First-principles data

Sc$_{3}$YB$_{2}$N$_{6}$ (Cm, no. 8) was studied in r2SCAN+rVV10, where its m$_{e}$* equals 1.29 mₑ.

Within PET-OMat-S+D3(BJ) (machine-learned potential), barium metaplumbate (Imma, no. 74) ([100] axis strained uniaxially by -1.5%) is found to have a strain energy of 1.728 meV/atom and a uniaxial stress σ (positive in tension) of -2.311 GPa.

Within GGA-PBE, TaNbO$_{5}$ (Pmm2, no. 25) (+2% (001) biaxial strain) is found to have a hole effective mass (harmonic mean over directions) of 1.984 mₑ, a strain energy of 10.96 meV/atom and a mean in-plane stress (negative in compression) of 7.100 GPa.

Within GGA-PBEsol, FeCoNi (Imm2) is found to have a cell parameter a of 2.442 angstrom, a b lattice parameter of 3.514 angstrom, a c of 7.451 angstrom, a crystallographic density D$_{x}$ of 9.010 g/cm^3 and an average distance from each atom to its closest neighbor of 2.442 angstrom.

Within r²SCAN, a sheet of GeBi2S2Te2 (+0.8% uniaxial strain in its plane, at right angles to a shortest lattice vector) (remark: doubtful) is found to have an ionization potential of 5.78 eV.

BiRuFe$_{2}$O$_{6}$ (R3, no. 146) was studied in LAK, where its magnetic moment equals 0.10 μB/atom.

Within GGA-PBE, CoAg (P$\bar{3}$m1, no. 164) (in the CoCu lattice) is found to have an electronic DOS in a window of about ±0.2 eV centered on the Fermi energy of 0.558 states/eV per atom, an avg. Fermi velocity v$_{F}$ of 4.673 10⁵ m/s, a spin polarisation of the electronic states near the Fermi level of -50.33 %, a max. atomic spin moment m$_{s}$ of 1.576 Bohr magnetons, a directionally averaged bare plasma frequency of 6.718 eV and a bare in-plane plasma frequency ω$_{p}$,ab of 7.096 eV.

Within GW (G₀W₀@PBE), InSbSe$_{3}$ (R3m, no. 160) is found to have a calculated electronic band gap of 0.74 eV. In the lab, InSbSe3 (α, orthorhombic) shows a band gap of 1.1 eV.

Ba2ZrTiO6 (P4/mmm) (-3% uniaxial strain along [110], other dimensions held) was studied in HSEsol, where its calculated electronic band gap equals 3.72 eV. When unstrained Ba2ZrTiO6 (alloy, Pm-3m) is measured, the band gap is 3.3 eV (diffuse reflectance).

Within GFN1-xTB (tight binding), In5BN6 (P31m) is found to have a bulk elastic modulus of 99 GPa.

Within PET-OMat-S (machine-learned potential), PdNi3GeSi (Pmma) is found to have a formation energy from the elements of -0.38 eV per atom.

Within GGA-PBE, trigonal K$_{1.5}$Na$_{0.5}$CrO$_{4}$ is found to have a lowest zone-center optical phonon frequency (negative if imaginary) of 28.93 cm^-1, an ε$_{∞}$ (isotropic average) of 2.725, a mean long-wavelength refractive index of 1.651 and a birefringence n$_{∥}$ − n$_{⊥}$ relative to the optic axis of 0.012. As measured, it has a refractive index of 1.728 (at 589 nm, middle principal value).